Calculated properties

Task: estimate the CHGNet 0.3.0 (machine-learned potential) result for GaAlN2 [Cm] (-2% biaxial strain in the (010) plane).
Answer: energy relative to the unstrained structure 7.598 meV/atom and avg. in-plane stress (+ = tension) -5.246 GPa

Task: estimate the DFT (PBE) result for SrCaHf$_{2}$O$_{6}$ [P4/mmm, no. 123] (in the SrCaTi$_{2}$O$_{6}$ lattice).
Answer: average nearest-neighbor distance 2.117 Å and mean distance between the hafnium site and the 6 closest atoms 1.957 Å

Task: estimate the DFT (PBEsol) result for Ge$_{3}$Sb$_{2}$Se$_{3}$Te$_{3}$ [C2/m, no. 12].
Answer: unit cell dimension a 13.04 Å, lattice constant b 5.739 Å, length of lattice vector c 8.210 Å, crystal density 6.215 g cm⁻³, average nearest-neighbor distance 2.793 Å and conventional-cell β 109.9 °

Task: estimate the r2SCAN meta-GGA result for PdNi$_{3}$ [Cmmm, no. 65] (remark: doubtful: it includes the strain energy of another functional's geometry).
Answer: enthalpy of formation 0.1 eV/atom

Task: estimate the DFT (PBEsol) result for LaLuO3 [P3m1] (on the lattice of LaScO3).
Answer: G$_{VRH}$ 48.46 GPa, Hill Young's modulus E$_{H}$ 132.9 GPa, C11 270.8 GPa, C12 194.0 GPa and C13 122.9 GPa

Q: What does SevenNet-0 (machine-learned potential) give for TiTa [Cmmm] (+2% biaxial strain in the (001) plane)?
A: The minimum optical phonon frequency ω$_{min}$ at the Γ point (imaginary modes negative) is 60.83 1/cm.

Task: estimate the PBE+D3(BJ) result for TiVS$_{2}$Te$_{2}$ [P3m1, no. 156] (in the MoVS$_{2}$Te$_{2}$ lattice).
Answer: near-Fermi-level density of states (DOS, window half-width ≈ 0.2 eV) 0.746 states/eV per atom, spin polarization near the Fermi level -28.09 % and max. atomic spin moment m$_{s}$ 0.520 Bohr magnetons

Q: What does PW91 give for CrNbN$_{2}$ [P$\bar{6}$m2, no. 187] (moments aligned ferromagnetically)?
A: The near-Fermi-level density of states (DOS, window half-width ≈ 0.4 eV) is 0.561 states/eV per atom, the spin polarization near the Fermi level is 54.88 % and the max. atomic spin moment m$_{s}$ is 0.762 Bohr magnetons.

Task: estimate the DFT (PBE) result for Au$_{3}$Ag$_{2}$Sn [C2/m, no. 12] (-1.5% (001) biaxial strain).
Answer: near-Fermi-level density of states (DOS, window half-width ≈ 0.2 eV) 0.222 states/eV per atom

Task: estimate the MACE-MPA-0 (machine-learned potential) result for wolframite-type gallium tantalate [P2/c, no. 13].
Answer: minimum optical phonon frequency ω$_{min}$ at the Γ point (imaginary modes negative) 106.8 1/cm

Experimentally, unstrained SnO2 (cassiterite, P42/mnm) has a static permittivity of 14 (natural mineral, dielectric-liquid separation method).
Q: What does DFT (PBEsol) give for anatase-type SnO2 [I41/amd] (-1.5% biaxial strain in the (100) plane)?
A: The ε$_{s}$ is 9.

In experiments on unstrained Ba2OTe (P4/nmm), the volume is 31.49 Å³/atom (200 K, diffraction).
Q: What does DFT (PBE) give for Ba2OTe [R-3m] (+0.75% biaxial strain in the (11-20) plane)?
A: The atomic volume is 31 Å^3/atom.

As measured, unstrained LiScS2 (α-NaFeO2 type, R-3m) has a = 3.687, c = 18.318 Å.
Q: What does DFT (PBEsol) give for LiScS$_{2}$ [R$\bar{3}$m, no. 166] (-2% (0001) biaxial strain)?
A: The unit cell dimension a is 3.573 Å, the length of lattice vector c is 18.20 Å, the crystal density is 2.872 g cm⁻³, the average nearest-neighbor distance is 2.550 Å, the shortest bond length from Li to its first coordination sphere is 2.582 Å and the maximum distance from Li to its first-shell neighbors is 2.582 Å.

Q: What does DFT (PBE) give for PdCoOS [R3m] (-1% biaxial strain in the (11-20) plane)?
A: The atomic volume is 13 Å^3/atom.

Task: estimate the DFT (PBE) result for HfNbTi$_{2}$Si$_{4}$ [Pmmm, no. 47].
Answer: atomic volume 16 Å^3/atom

Task: estimate the DFT-LDA result for a sheet of GaS.
Answer: ionization potential 6.3 eV

Task: estimate the PBE+U result for Rb$_{2}$CoSe$_{2}$O$_{6}$ [C2/m, no. 12].
Answer: enthalpy of formation -1.6 eV/atom

Task: estimate the DFT (PBEsol) result for a sheet of Mo2Se3Te (remark: doubtful).
Answer: electron affinity χ 3.7 eV

Q: What does Tersoff (force field) give for zinc-blende SiGe [F-43m] (+2.4% biaxial strain in the (110) plane, other dimensions held)?
A: The energy relative to the unstrained structure is 15.48 meV/atom and the avg. in-plane stress (+ = tension) is 4.607 GPa.

In experiments on unstrained SrTiO3 (Pm-3m), the band gap is 3.2 eV (powder, photoelectrochemical photocurrent spectrum).
Q: What does HSE03 give for strontium titanate [Imma, no. 74] (in the SrSnO$_{3}$ lattice)?
A: The calculated E$_{gap}$ is 2.8 eV.

Task: estimate the PET-MAD-S 1.6 (machine-learned potential) result for CuAu-ordered InGaP$_{2}$.
Answer: atomic volume 23 Å^3/atom

Q: What does r2SCAN meta-GGA give for Mg3Sb2 [P-3m1] (-1% biaxial strain in the (11-20) plane)?
A: The lattice strain Δd/d$_{0}$ of the (11$\bar{2}$0) planes is 0.788 %.

As measured, unstrained Si3N4 (P31c) has an optical gap of 5.6 eV (powder, diffuse reflectance edge).
Q: What does HSE06@PBE give for α-silicon nitride (-0.5% (10$\bar{1}$0) biaxial strain)?
A: The calculated E$_{gap}$ is 6.1 eV.

Q: What does DFT (PBEsol) give for CdZnGeO$_{4}$ [Imma, no. 74] (+0.5% (010) biaxial strain)?
A: The maximum distance from O to its first-shell neighbors is 2.216 Å and the lattice strain Δd/d$_{0}$ of the (010) planes is -0.533 %.

Task: estimate the PBE+D3(BJ) result for Ta4S3Se5 [Pm] (+0.5% biaxial strain in the (001) plane).
Answer: atomic volume 21 Å^3/atom

Measurements on MnS2 (Pa-3) find a volume of 18.76 Å³/atom (diffraction).
Task: estimate the AM05 result for manganese disulfide [Pnnm, no. 58].
Answer: atomic volume 13 Å^3/atom

Task: estimate the DFT (PBE) result for Li$_{9}$Pb$_{4}$ [P6$_{3}$/mmc, no. 194].
Answer: near-Fermi-level density of states (DOS, window half-width ≈ 0.4 eV) 0.271 states/eV per atom

Q: What does GW (G₀W₀@PBE) give for Li$_{2}$ScAsS$_{4}$ [C2/m, no. 12]?
A: The calculated smallest direct gap is 2.903 eV.

Q: What does DFT (PBEsol) give for Hf$_{2}$ZrCN$_{2}$ [C2, no. 5] (Imm2 atomic arrangement)?
A: The near-Fermi-level density of states (DOS, window half-width ≈ 0.4 eV) is 0.257 states/eV per atom.

Q: What does PET-MAD-S 1.6 (machine-learned potential) give for CsRbSnF$_{6}$ [P3m1, no. 156] (+1% (10$\bar{1}$0) biaxial strain)?
A: The atomic volume is 18 Å^3/atom.

Task: estimate the DFT-LDA result for MoNiSi [F$\bar{4}$3m, no. 216].
Answer: near-Fermi-level density of states (DOS, window half-width ≈ 0.2 eV) 1.395 states/eV per atom, average band velocity magnitude at E$_{F}$ 2.019 10⁵ m/s, spin polarization near the Fermi level 9.50 % and max. atomic spin moment m$_{s}$ 0.658 Bohr magnetons

Measurements on Ta2O5 (rhombic) find a density of 8.2 g/cm³.
Q: What does DFT (PBE) give for tantalum pentoxide [Pmm2, no. 25]?
A: The unit cell dimension a is 3.864 Å, the lattice constant b is 7.411 Å, the length of lattice vector c is 6.229 Å, the crystal density is 8.227 g cm⁻³, the average nearest-neighbor distance is 1.948 Å and the shortest Ta–X distance (X any atom) is 1.929 Å.